First-principles data

DFT-LDA gives TiMoN2 [Pmm2] (remark: doubtful) a density of electronic states g(E) within roughly 0.2 eV on either side of the Fermi level of 0.083 states/eV per atom.
GGA-PBEsol gives Pt3Co2Ni [Cmmm] a volume of 12.9 A^3/atom.
PBE+D3(BJ) gives SnCuO2 [P4mm] a density of electronic states g(E) within roughly 0.2 eV on either side of the Fermi level of 0.432 states/eV per atom and a mean Fermi speed of 3.308 10⁵ m/s.
PET-OMat-S (machine-learned potential) gives Nb3Sb [Pm-3n] (+1.6% uniaxial strain parallel to [001]) a strain energy of 2.170 meV per atom and a uniaxial stress (tension positive) of 2.342 GPa.
SCAN predicts that NiFe [R-3m] (remark: doubtful: it includes the strain energy of another functional's geometry) has an energy relative to the CsCl-type phase of -20.47 meV per atom.
GGA-PBE predicts that CoIr2PdSi4 [Pm] (at p = 12 GPa) has a calculated band gap Eg of 0.00 eV.
HSE gives half-Heusler TiNiSi a calculated Eg^dir of 1.801 eV.
MACE-MPA-0+D3(BJ) (machine-learned potential) gives Cu2InGaO4 [P-3m1] (+1% uniaxial strain along [0001]) (remark: without LO-TO splitting) a highest optical phonon frequency at Γ of 661 cm⁻¹.
DFT-LDA gives Ga2Al3As5 [R3m] (on the lattice of In2Al3As5) an average nearest-neighbour interatomic distance of 2.510 angstrom and an average distance from the Ga site to its 4 nearest neighbors of 2.510 angstrom.
vdW-DF-cx predicts that Mn3CoSi4 [R3] (-2% uniaxial strain parallel to [0001]) has a net spin moment of 0.17 Bohr magnetons per atom.
revPBE predicts that TaVSe5 [I4mm] has a density of electronic states g(E) within roughly 0.2 eV on either side of the Fermi level of 0.554 states/eV per atom, a spin polarisation near the Fermi level of 38.86 % and a highest spin moment of any atom of 0.909 Bohr magnetons.
HSE predicts that Sc2InN3 [P-3m1] has a calculated band gap Eg of 1.55 eV.
PET-OMAD-S (machine-learned potential) gives GeSi11 [C2] (sheared by +1.5% between the [100] and [010] axes) a strain energy of 0.920 meV per atom and a τ of 0.947 GPa.
MACE-MPA-0 (machine-learned potential) predicts that Al2SeS [Pmn2_1] (remark: doubtful: it relaxed to a cell whose proportions differ from the given one's by over 8%) has a lowest optical phonon frequency at Γ (imaginary shown as negative) of 64.43 cm⁻¹.
PET-OMAD-S (machine-learned potential) gives La2CdGe [Amm2] a shear modulus (VRH average) of 16.69 GPa, a Young's modulus (Voigt–Reuss–Hill average) of 45.30 GPa, a Poisson's ratio from the Hill-averaged bulk and shear moduli of 0.357, a longitudinal wave velocity of the polycrystalline aggregate of 3.323 km/s, a vt (polycrystal) of 1.567 km/s and a Debye characteristic temperature from elastic data of 172.4 K.
r²SCAN predicts that Mn2GaAlIn2 [P4mm] (remark: not the ground state) has a density of 6.493 g cm⁻³, an average nearest-neighbour interatomic distance of 2.683 angstrom, a unit-cell parameter a of 4.185 angstrom, a lattice parameter c of 6.368 angstrom and an average distance from the In site to its 9 nearest neighbors of 2.914 angstrom.
GGA-PBEsol predicts that ZnPt [Pm-3m] (remark: doubtful) has a mean Fermi speed of 5.509 10⁵ m/s.
PBE+D3 gives Ag4AsBr [R-3m] (remark: doubtful: it includes the strain energy of another functional's geometry) an E_f of 0.06 eV/atom.
GGA-PBEsol predicts that NbTiCN [R3m] has a volume of 10.2 A^3/atom.
PET-OMAD-S (machine-learned potential) predicts that SnCu [P4/mmm] has a volume of 17.9 A^3/atom. When SnCu (P63/mmc) is measured, the volume is 19.33 Å³/atom (diffraction).
GGA-PBE gives HgZnSiTe4 [I-4] (remark: doubtful) a mean clamped-ion dielectric constant of 10.21.
r²SCAN predicts that KBiHf2O6 [I-42m] has a calculated band gap Eg of 2.81 eV.
PET-OMat-S (machine-learned potential) predicts that a free-standing 2D crystal of Ge2MoCrTe6 (uniaxially strained in-plane by +2%, normal to a shortest lattice vector, remaining dimensions unchanged) has a strain energy of 2.439 meV per atom and an in-plane uniaxial stress (+ tensile, − compressive) of 0.934 N/m.
SevenNet-0+D3(BJ) (machine-learned potential) gives Sc2F3Br3 [R3] a volume of 22.9 A^3/atom.